Simulation summary

Compound & Symmetry & Case & Functional & Remark & Result & measured \\
\hline
ZnAl2GeN4 & Pm, monoclinic & lattice fixed to that of ZnAl2SnN4 & DFT-PBEsol & - & lowest zone-center optical phonon frequency (negative if imaginary) 140.7 cm-1 & - \\
Zr2AgCu & P4/mmm & - & DFT-PBEsol & - & average volume per atom 17.7 Å³/atom & - \\
MgZrO3 & R-3c, rhombohedral & - & DFT-HSE06 & doubtful: two programs disagree under PBEsol & calculated direct band gap 5.795 eV & - \\
NaFe2IO6 & R3, rhombohedral & - & DFT-r2SCAN & - & ΔE_f -1.24 eV atom⁻¹ & - \\
RuCoNiAl3 & P4mm, tetragonal & ε_biax = +2% in the (110) plane, all other strains zero & DFT-PBEsol & - & lowest zone-center optical phonon frequency (negative if imaginary) 125.3 cm-1 & - \\
Zn4As2IBr & I-4, tetragonal & biaxially strained by +1.6% in the (100) plane & GLLB-SC & - & calculated direct band gap 2.116 eV & - \\
Cu3Zn & P63/mmc, hexagonal & - & DFT-HSE06 & - & average volume per atom 12.4 Å³/atom & - \\
Li2TiO3 & Cmmm, orthorhombic & - & DFT-HSE06 & - & calculated direct band gap 4.558 eV & - \\
Hf4PtPd & P4/mmm, tetragonal & - & PBEsol+DMFT & - & largest long-lived d-shell local moment in the paramagnetic state 0.018 Bohr magnetons; instantaneous d-shell moment (maximum over sites) 0.807 Bohr magnetons; quasiparticle mass renormalization 1.004 & - \\
TiGeAs & P4/nmm, tetragonal & - & MACE-MPA-0 (machine-learned potential) & - & ΔE_f -0.56 eV atom⁻¹ & - \\
HfGeO4 & C2/m & - & DFT (LDA) & - & calculated band gap 3.47 eV & - \\
LaTlO3 & P63/mmc, hexagonal & - & SevenNet-0 (machine-learned potential) & - & lowest zone-center optical phonon frequency (negative if imaginary) 40.78 cm-1 & - \\
Sr2Pd3In & R-3m, rhombohedral & - & DFT-PBEsol & - & lowest zone-center optical phonon frequency (negative if imaginary) 63.93 cm-1 & - \\
PbO & Imm2 & -0.8% biaxial strain in the (001) plane & DFT-r2SCAN & - & average volume per atom 19.9 Å³/atom & unstrained PbO (P4/nmm): volume = 19.83 Å³/atom (295 K, diffraction) \\
GdScO2 & R-3m, rhombohedral & lattice fixed to that of LuScO2 & DFT-r2SCAN & - & total magnetic moment per atom 1.74 μ_B/atom & - \\
Y2SiS & I41/amd & - & DFT (LDA) & - & ΔE_f -1.58 eV atom⁻¹ & - \\
RbMgCl3 & Pm-3m & +0.5% biaxial strain in the (110) plane & DFT-r2SCAN & - & static k value 8.7 & - \\
BeCuP & R-3m, rhombohedral & - & DFT-r2SCAN & - & lowest zone-center optical phonon frequency (negative if imaginary) 84.31 cm-1; lattice thermal conductivity perpendicular to the c axis at 300 K 5.284 W/m·K & - \\
BaAg2Sn & R-3m, rhombohedral & - & DFT-HSE06 & - & calculated band gap 0.00 eV & - \\
AlB2-type ScB2 & P6/mmm, hexagonal & - & DFT-r2SCAN & - & ΔE_f -0.92 eV atom⁻¹ & formation enthalpy = -307 kJ/mol (298 K, solute-solvent drop calorimetry) \\
RuWP2 & P63/mmc, hexagonal & - & DFT-HSE06 & - & C33 507.1 GPa; C44 170.8 GPa; Poisson's ratio from the Hill-averaged bulk and shear moduli 0.317; longitudinal wave velocity of the polycrystalline aggregate 6.202 km/s; v_t (polycrystal) 3.209 km/s; elastic Debye temperature θ_D 443.1 K & - \\
AuInSn2 & P4mm & - & HISS+SOC & doubtful: it relaxed to a cell whose proportions differ from the given one's by over 8% & average volume per atom 23.7 Å³/atom & - \\
La2LuScO6 & P21/c, monoclinic & - & MACE-MPA-0+D3(BJ) (machine-learned potential) & - & average volume per atom 13.8 Å³/atom & - \\
Mg2HfRh4In & P4/mmm, tetragonal & - & DFT-PBEsol & - & bulk elastic modulus 164 GPa & - \\